DFT-PBEsol run on D019 Ti3Sn (P63/mmc), at 3 GPa finished: volume change = -2.236 %
DFT-PBE run on ordered HfSeTe₀.₂₅S₀.₇₅, freestanding sheet (remark: doubtful) finished: EA = 5.04 eV
optB88-vdW run on tetragonal SrTiO₃ finished: calculated VBM–CBM gap = 1.94 eV [experiment: band gap = 3.26 eV (perovskite, single crystal, 3 K, optical absorption)]
DFT-r2SCAN run on GeSiCSn (P3m1, no. 156) finished: cell volume per atom = 18.5 Å³ per atom
WC run on HfSi₂O₆ (C222, no. 21) finished: calculated VBM–CBM gap = 5.02 eV
MACE-MPA-0 (machine-learned potential) run on Cr₃P (I4̄, no. 82), (001)-plane biaxial strain: +1.5% (remark: doubtful) finished: ΔE vs. the undeformed cell = 5.729 meV/atom, average in-plane stress (tensile positive) = 5.283 GPa
MACE-MPA-0 (machine-learned potential) run on MoSb2 (Pnnm) finished: cell volume per atom = 23.7 Å³ per atom
SevenNet-l3i5 (machine-learned potential) run on ZrWN₂ (P3̄m1, no. 164) finished: minimum optical phonon frequency ω_min at the Γ point (imaginary modes negative) = 76.35 cm^-1
LAK run on WMo3O8 (R-3) finished: net spin moment = 0.67 μB/atom
HSE06@PBE run on BiInSe3, sheet, +0.8% biaxial strain in its plane (remark: doubtful) finished: EA = 4.93 eV
DFT-r2SCAN run on WO₂ (Fm3̄m, no. 225), pressure: 6 GPa finished: cell volume per atom = 9.7 Å³ per atom [experiment: WO2 (P21/c) at ambient pressure: volume = 11.09 Å³/atom (diffraction)]
PBEsol+D3(BJ) run on BiGaSe₂Te (R3m, no. 160) finished: cell volume per atom = 24.9 Å³ per atom
PBE+D3(BJ) run on ordered Hf₀.₈Zr₀.₂Se₂ (P3̄m1, no. 164) finished: cell volume per atom = 24.2 Å³ per atom
DFT-r2SCAN run on Ca₂FeH₆ (Fm3̄m, no. 225) finished: cell volume per atom = 9.5 Å³ per atom
PET-OMat-S+D3(BJ) (machine-learned potential) run on ordered InP₀.₂₅As₀.₅Sb₀.₂₅ (Pm, no. 6) finished: energy relative to the Pmm2 ordering = 4.218 meV/atom
DFT-PBEsol run on YMoSi (P4/nmm, no. 129), at the lattice parameters of YMnSi finished: nearest-neighbor distance averaged over all atoms = 2.668 Å, mean distance between the molybdenum site and the 4 closest atoms = 2.572 Å
DFT-PBE run on CdGeAs₂ (P3m1, no. 156), pressure: 2 GPa finished: calculated VBM–CBM gap = 0.00 eV [experiment: CdGeAs2 (I-42d) at ambient pressure: band gap = 0.53 eV]
PBE+U+D3 run on AgCu3OS (R3m) finished: C13 = 83.55 GPa, C33 = 143.7 GPa, C44 = 7.18 GPa, νH = 0.445, longitudinal acoustic velocity (polycrystalline average) = 3.539 km s⁻¹, transverse elastic wave velocity in the polycrystal = 1.118 km s⁻¹
LDA (VWN) run on FeCo₂PdNi₄ (P4̄m2, no. 115) finished: density of states N(E) averaged over approximately EF ± 0.2 eV = 1.137 states/eV per atom, degree of spin polarisation around EF = -66.99 %, maximum site-projected spin moment = 2.609 μ_B
DFT-PBE run on SnSi₂O₆ (C222, no. 21) finished: unit cell dimension a = 5.239 Å, cell parameter along the b axis = 9.622 Å, unit cell dimension c = 5.913 Å, density ρ = 3.018 g/cm^3, nearest-neighbor distance averaged over all atoms = 1.661 Å, minimum first-shell distance around O = 1.622 Å
DFT-PBE run on AlSb (remark: doubtful) finished: CBM effective mass = 0.17 mₑ [experiment: electron mass = 0.39 m_e (zincblende, X minimum)]
PW91 run on HfZrTi2Si4 (Pm) finished: density of states N(E) averaged over approximately EF ± 0.2 eV = 0.281 states/eV per atom
DFT-PBEsol run on Sr₃HfSn₂O₉ (P4/mmm, no. 123) finished: harmonic mean of the directional hole effective masses = 1.698 mₑ
GW (G0W0 from PBE) run on TiO2 (P42/nmc), on the lattice of ZrO2 finished: calculated VBM–CBM gap = 2.77 eV [experiment: unstrained TiO2 (phase not stated): band gap = 3.0 eV (bulk)]